DFT results

CsLu(CO3)2 [P-4m2] was studied in HSE06 hybrid DFT, where its volume equals 18.0 Å³/atom.
In the lab, AlPS4 (P222) shows a volume of 23.99 Å³/atom (diffraction). AlPS4 [P-42c] was studied in r²SCAN+D4, where its volume equals 24.3 Å³/atom.
SmOI [R-3m] was studied in r²SCAN+rVV10, where its volume equals 24.7 Å³/atom.
Within r²SCAN+rVV10, Sc(SO4)Cl [P4/nmm] is found to have a volume of 15.1 Å³/atom.
Within HSE06 hybrid DFT, MgAl2GeSb4 [I-4] is found to have a computed band gap of 0.62 eV.
Within r2SCAN meta-GGA, Mg5Ga3 [P63/mcm] is found to have a density of 3.44 g/cm³, an energy above competing phases of 30 meV/atom, a cohesive energy of 2.26 eV/atom and a states at Fermi level of 0.42 per eV per atom.
GaGeTe3 [R-3] was studied in r²SCAN+rVV10, where its mean electron effective mass equals 0.41 m_e.
Within HSE06, of the electrons alone, at long wavelengths, K2Pd(CN)4 [P-1] is found to have a birefringence of 0.206 and a refractive index of 1.461.
Within DFT (PBEsol), PdPtCu2 [P-6m2] is found to have a formation energy of -0.11 eV/atom.
BaSr2Cd3Sb4 [I-42d] was studied in r²SCAN+rVV10, where its density equals 6.24 g/cm³ and its cohesive energy equals 2.87 eV/atom.
Ra3Ga3NbSi2O14 [P1] was studied in r2SCAN meta-GGA, where its net magnetic moment equals 0.00 μB/atom.
YAgS2 [I41md] was studied in a calculation of effective masses (r²SCAN on HSE06's structure, without spin-orbit coupling), where its hole mass in the lightest direction equals 0.44 mₑ, its hole mass in the heaviest direction equals 4.23 mₑ, its holes' distance to the next band at their edge equals 0.00 eV, its electrons' least distance to the next band, among the states near their edge equals 0.30 eV and its holes' least distance to the next band, among the states near their edge equals 0.00 eV.
Hg2GeSe [P-3m1] was studied in DFT (PBEsol), where its density equals 9.62 g/cm³ and its states at Fermi level equals 0.22 per eV per atom.
Within r2SCAN meta-GGA, SrTiN2 [P4/nmm] is found to have a formation energy of -1.62 eV/atom.
Within r²SCAN+rVV10, Ti2CS MAX phase is found to have a width of the hyperbolic range of photon energy of 0.00 eV, a chroma C* of 12, a lightness L* of 73, a redness a* of 1, a yellowness b* of 12 and a least plasma energy over polarisations of 2.48 eV.
Within r2SCAN meta-GGA, CoCr2N3 [P3m1] is found to have a volume of 8.5 Å³/atom.